Calculated properties

LDA predicts that Bi₄HfSrSb₂ (P4̄m2, #115) has a ΔEf of -0.23 eV per atom.

In experiments on Cu2Sb (P4/nmm), the formation enthalpy is -12 kJ/mol (thermochemical compilation). GGA-PBE gives Cu₂Sb (P4/nmm, #129) a ΔEf of 0.02 eV per atom.

r²SCAN predicts that Si₂CGe (Pmc2₁, #26) (remark: doubtful: it includes the strain energy of another functional's geometry) has a ΔEf of 0.17 eV per atom.

r2SCAN+rVV10 gives TiZrHfGeO₈ (P222, #16) a ΔEf of -3.29 eV per atom.

LDA predicts that Zr₅HfN₆ (P6̄m2, #187) has a ΔEf of -2.15 eV per atom.

r²SCAN predicts that NiRu₃ (Cmc2₁, #36) (remark: doubtful: it includes the strain energy of another functional's geometry) has a ΔEf of 0.12 eV per atom.

optB88-vdW gives a sheet of GeIn2Te4 (R-3m) (1 layer) (remark: doubtful: it includes the strain energy of another functional's geometry) a ΔEf of -0.16 eV per atom.

LDA predicts that Ni₄CoSi₅ (Cmmm, #65) (remark: doubtful: it includes the strain energy of another functional's geometry) has a ΔEf of -0.41 eV per atom.

SevenNet-0 (machine-learned potential) gives Zr₃CN₂ (Immm, #71) a ΔEf of -1.47 eV per atom.

PET-OMat-S (machine-learned potential) predicts that Ta4Co8Al3Ag (I4/mmm) has a ΔEf of -0.24 eV per atom.

PET-OMat-S (machine-learned potential) gives SnSiGe₈C₂ (Cm, #8) a ΔEf of 0.34 eV per atom.

PBE+D4 predicts that AlGa₄P₅ (Imm2, #44) (remark: doubtful: it includes the strain energy of another functional's geometry) has a ΔEf of -0.48 eV per atom.

optB88-vdW gives B₅N₃As₂ (R3m, #160) (remark: doubtful: it includes the strain energy of another functional's geometry) a ΔEf of -0.12 eV per atom.

GGA-PBEsol predicts that Ge4Si (C2/m) has a ΔEf of 0.01 eV per atom.

r²SCAN predicts that Janus PtSSe (P3m1) (remark: doubtful: it includes the strain energy of another functional's geometry) has a ΔEf of -0.41 eV per atom.

PBE+D3(BJ) gives Hf₂SSeTe₂ (Pm, #6) a ΔEf of -1.16 eV per atom.

PET-MAD-S 1.6 (machine-learned potential) gives PtK₂C₂ (P3̄m1, #164) a ΔEf of -0.22 eV per atom.

LDA gives Hf3ZrSe8 (P-3m1) a ΔEf of -1.38 eV per atom.

LDA predicts that TiAl2 (Cmmm) (remark: doubtful: it includes the strain energy of another functional's geometry) has a ΔEf of -0.45 eV per atom.

r²SCAN predicts that Zn₅MgS₃Te₃ (P31m, #157) has a ΔEf of -0.76 eV per atom.

PBE+D3(BJ) predicts that TiZrSeTe₃ (Pm, #6) has a ΔEf of -0.89 eV per atom.

LAK gives SnRb₈GeS₈ (F4̄3m, #216) (remark: doubtful: it includes the strain energy of another functional's geometry) a ΔEf of -1.19 eV per atom.

GGA-PBE gives HfTi3Si3Ge (Pm) a ΔEf of -0.73 eV per atom.

GGA-PBE gives TaNb5S4O4 (Pm) a ΔEf of -1.48 eV per atom.